Task: estimate the LDA result for the magnesium zinc selenide MgZn3Se4 in P-43m, cubic.
Answer: volume per atom 23.1 Å³/atom

Task: estimate the HSE06 result for intermetallic Sc3Ag2Zn3 in P-62m, hexagonal.
Answer: volume per atom 19.4 Å³/atom

Q: What does BEEF-vdW give for BaCaAg2As2 in P-3m1?
A: The volume per atom is 26.0 Å³/atom.

Q: What does HSE06 give for intermetallic MgLaScPt2 in F222, orthorhombic?
A: The volume per atom is 22.0 Å³/atom.

Task: estimate the r2SCAN result for intermetallic Hf2IrAl3 in R-3m, rhombohedral.
Answer: volume per atom 16.6 Å³/atom

Measurements on K2AlF5 (P4/mmm) find a volume of 16.45 Å³/atom (diffraction).
Q: What does sX-LDA give for K2AlF5 in P4/mmm?
A: The volume per atom is 14.7 Å³/atom.

In experiments on unstrained InTaO4 (P2/c), the volume is 11.98 Å³/atom (diffraction).
Task: estimate the PET-OMat-S (machine-learned potential) result for wolframite-type indium tantalate ((001) biaxial strain, ε = +0.5%).
Answer: volume per atom 12.6 Å³/atom

Q: What does r2SCAN give for the magnesium mercury zinc oxide Mg2HgZn2O5 in R3m, rhombohedral (at p = 3 GPa)?
A: The volume per atom is 12.5 Å³/atom.

Task: estimate the r2SCAN+SOC result for AlIn4P4As in Imm2, orthorhombic.
Answer: volume per atom 25.1 Å³/atom

Q: What does rev-vdW-DF2 give for SrHgSn in P63mc?
A: The volume per atom is 30.0 Å³/atom.

Task: estimate the LDA result for AsSeCl in P3m1 (at 2 GPa).
Answer: volume per atom 21.5 Å³/atom

Task: estimate the PBEsol result for Cd2Hg2ZnTe5 in Imm2.
Answer: volume per atom 33.0 Å³/atom